MACE-MPA-0 (machine-learned potential) run on Ba₂AlTaO₆ (P4/mmm), (001)-plane biaxial strain: +1% finished: energy difference ΔE with respect to the unstrained lattice = 2.246 meV atom⁻¹, mean in-plane normal stress in the tension-positive convention = 2.654 GPa
r²SCAN run on rock-salt HfN (Fm3̄m) finished: K0 = 292 GPa; vs experiment: bulk modulus 306 GPa (rock salt, from single-crystal elastic constants)
DFT-LDA run on zinc-blende BeSe (F-43m) finished: V/N = 16.4 Å³ per atom
GGA-PBEsol run on Hf4TaC5 (R-3m), -1% biaxial strain in the (10-10) plane finished: density of electronic states g(E) within roughly 0.2 eV on either side of the Fermi level = 0.212 states/eV per atom, energy difference ΔE with respect to the unstrained lattice = 4.697 meV atom⁻¹, mean in-plane normal stress in the tension-positive convention = -6.301 GPa
PET-OMAD-S (machine-learned potential) run on GaAlNSb (P3m1) finished: V/N = 17.5 Å³ per atom
r2SCAN+rVV10 run on HfMoC₂ (R3̄m) finished: density of electronic states g(E) within roughly 0.2 eV on either side of the Fermi level = 0.291 states/eV per atom, ⟨vF⟩ = 5.478 10⁵ m/s
BLYP run on VNbCO (R3m) (remark: doubtful: it includes the strain energy of another functional's geometry) finished: formation energy per atom = -1.24 eV per atom
r²SCAN run on FePt2Ni9 (P4/mmm) finished: density of electronic states g(E) within roughly 0.4 eV on either side of the Fermi level = 1.010 states/eV per atom, spin polarisation of the electronic states near the Fermi level = -67.26 %, highest spin moment of any atom = 3.347 μB
GGA-PBEsol run on TaMoTe4, sheet, +1% biaxial strain in its plane finished: calculated Eg = 0.00 eV
HSEsol run on In₂YAlN₄ (P1) (remark: doubtful: it includes the strain energy of another functional's geometry) finished: ΔE relative to the I4̄ configuration = -3.488 meV atom⁻¹
GGA-PBEsol run on Ba₂ZrPbO₆ (Fm3̄m), (001)-plane biaxial strain: -1% (remark: doubtful) finished: conduction-band effective mass = 0.36 mₑ
PET-MAD-S 1.6 (machine-learned potential) run on SiO2 (P6222), -2% biaxial strain in the (11-20) plane finished: V/N = 13.4 Å³ per atom; vs experiment: unstrained SiO2 (P6222): volume 13.23 Å³/atom (diffraction)